We ran r2SCAN meta-GGA on tetragonal VThGe (P4/nmm) and found that its ΔHf is -0.51 eV atom⁻¹.
We ran r2SCAN+D3 on rhombohedral PBr6Cl11 (R3) and found that its calculated band gap is 2.06 eV.
We ran HSE06+D3 on HfSnO4 (I41/a) and found that its ΔHf is -2.67 eV atom⁻¹.
When GdNb4Ge (Cmcm) is calculated with r2SCAN meta-GGA, the volume is 19.7 Å³/atom.
We ran DFT (PBE) on orthorhombic AgTlSe (Pnma) and found that its calculated band gap is 0.61 eV.
We ran r2SCANh on Na2CrO4-type CoLiPO4 and found that its ΔHf is -2.28 eV atom⁻¹.
We ran HSE06 hybrid DFT on monoclinic Ca3CN2Te2 (C2/m) and found that its calculated band gap is 2.94 eV.
We ran r2SCAN+rVV10 on orthorhombic Zr3O5Te (Pmmn) and found that its net spin moment is 0.00 Bohr magnetons per atom.
When orthorhombic HfCaO3 (Imma) is calculated with G0W0@r2SCAN (with r2SCAN's spin-orbit coupling added), the smallest direct bandgap in single-shot GW (G₀W₀) with spin–orbit effects is 6.37 eV and the calculated energy difference between the lowest direct and fundamental quasiparticle gaps (G₀W₀ including spin–orbit coupling) is 0.00 eV.
We ran HSE06 hybrid DFT on Cu3SbSe4 (I-42m) and found that its calculated minimum direct band gap is 0.28 eV, its mass density is 5.68 g cm⁻³ and its formation energy ΔEcp relative to the most competing phases is -31 meV/atom. In experiments on it, the band gap is 0.31 eV and the density is 6 g/cm³ (298 K, pycnometric).
We ran HSE06 with spin-orbit coupling on trigonal Ge2Sb2Te2Se3 (P-3m1) and found that its Eg,dir − Eg (HSE06+SOC) is 0.00 eV and its SOC-induced band gap narrowing (HSE06) is 0.16 eV.
When orthorhombic CuBaTlS3 (Cmcm) is calculated with r2SCAN meta-GGA, the volume is 23.4 Å³/atom.